First-principles data

Au2In3Bi2 [No. 42] by GGA-PBEsol → a-axis length 4.615 Å, b lattice parameter 4.926 Å, length of lattice vector c 29.49 Å, crystallographic density Dx 11.46 g/cm³, average nearest-neighbor distance 2.976 Å
YAu2GaAl [P4/nmm], +1.6% biaxial strain in the (001) plane by r²SCAN → a-axis length 4.346 Å, length of lattice vector c 10.44 Å, crystallographic density Dx 9.762 g/cm³, average nearest-neighbor distance 2.671 Å, shortest Y–X distance (X in the first shell) 3.280 Å, longest Y bond length in the first coordination shell 3.438 Å
ordered Hg0.6Zn0.4S [No. 119] by HSE → a-axis length 4.022 Å, length of lattice vector c 28.97 Å, crystallographic density Dx 6.327 g/cm³, average nearest-neighbor distance 2.446 Å, shortest S–X distance (X in the first shell) 2.375 Å, longest S bond length in the first coordination shell 2.553 Å
Cs2NaVI6 [P-3m1] by r²SCAN → a-axis length 8.227 Å, length of lattice vector c 7.369 Å, crystallographic density Dx 4.234 g/cm³, average nearest-neighbor distance 3.085 Å
Cl [No. 12] by HSE06+D3 (remark: doubtful: two programs disagree under rev-vdW-DF2) → a-axis length 7.226 Å
VRhCoIr [No. 47], (001) in-plane biaxial strain of +0.8% by r²SCAN → a-axis length 3.635 Å, b lattice parameter 3.772 Å, length of lattice vector c 3.741 Å, crystallographic density Dx 13.11 g/cm³, average nearest-neighbor distance 2.608 Å, shortest Co–X distance (X in the first shell) 2.608 Å
Ga2TeSe2 [P1] by r²SCAN → a-axis length 6.901 Å, b lattice parameter 6.928 Å, length of lattice vector c 6.939 Å, crystallographic density Dx 5.111 g/cm³, average nearest-neighbor distance 2.433 Å, shortest Se–X distance (X in the first shell) 2.344 Å
LiHS [Pmc21] by GGA-PBEsol → a-axis length 6.105 Å, b lattice parameter 3.863 Å, length of lattice vector c 7.723 Å, crystallographic density Dx 1.459 g/cm³, average nearest-neighbor distance 1.726 Å [experiment: a = 6.149, b = 3.938, c = 7.834 Å (diffraction, on the paper's own axes); LiHS (P42/mmc): density 1.38 g/cm³]
InNbO4 [P2/c], -0.8% uniaxial strain along [100] by r²SCAN → a-axis length 4.823 Å, b lattice parameter 5.825 Å, length of lattice vector c 5.172 Å, crystallographic density Dx 6.211 g/cm³, average nearest-neighbor distance 1.955 Å, shortest In–X distance (X in the first shell) 2.118 Å [experiment: InNbO4 (P2/c): a = 4.843, b = 5.771, c = 5.149 Å (powder X-ray diffraction at ambient conditions, on the paper's own axes)]
CsO2Cl [No. 63], (100) in-plane biaxial strain of -1.5% by HSE → a-axis length 6.702 Å, b lattice parameter 6.805 Å, length of lattice vector c 8.355 Å, crystallographic density Dx 3.492 g/cm³, average nearest-neighbor distance 1.952 Å, shortest Cs–X distance (X in the first shell) 3.153 Å
Sn2CdO3 [No. 11] by r2SCAN+rVV10 (remark: doubtful: two programs disagree under rev-vdW-DF2) → a-axis length 6.101 Å, conventional-cell β 97.53 deg
CdIn2SiO6 [No. 146] by r²SCAN → a-axis length 5.412 Å, length of lattice vector c 26.47 Å, crystallographic density Dx 6.917 g/cm³, average nearest-neighbor distance 1.911 Å
K3AuSn4 [No. 59] by HSE → a-axis length 7.097 Å, b lattice parameter 12.68 Å, length of lattice vector c 6.601 Å, crystallographic density Dx 4.412 g/cm³, average nearest-neighbor distance 3.058 Å, shortest Sn–X distance (X in the first shell) 2.803 Å
CeN [No. 225], (111) in-plane biaxial strain of -0.5% by r²SCAN → a-axis length 5.026 Å, crystallographic density Dx 8.063 g/cm³, average nearest-neighbor distance 2.513 Å, shortest N–X distance (X in the first shell) 2.513 Å, longest N bond length in the first coordination shell 2.513 Å, strain component in the direction normal to (111) 0.423 % [experiment: unstrained CeN (Fm-3m): density 7.89 g/cm³; unstrained CeN (NaCl type, Fm-3m): a = 5.01 Å (structure type probable)]
andalusite (Al2SiO5) by r²SCAN → a-axis length 7.783 Å, b lattice parameter 7.892 Å, length of lattice vector c 5.558 Å, crystallographic density Dx 3.152 g/cm³, average nearest-neighbor distance 1.701 Å, shortest Al–X distance (X in the first shell) 1.814 Å [experiment: a = 7.798, b = 7.903 Å (andalusite, single crystal, 298 K, Pnnm setting, single-crystal X-ray diffraction, on the paper's own axes), density 3.145 g/cm³ (andalusite, single crystal, 298 K)]
In2Al3PAs4 [No. 44] by r²SCAN → a-axis length 4.094 Å, b lattice parameter 4.105 Å, length of lattice vector c 29.06 Å, crystallographic density Dx 4.362 g/cm³, average nearest-neighbor distance 2.477 Å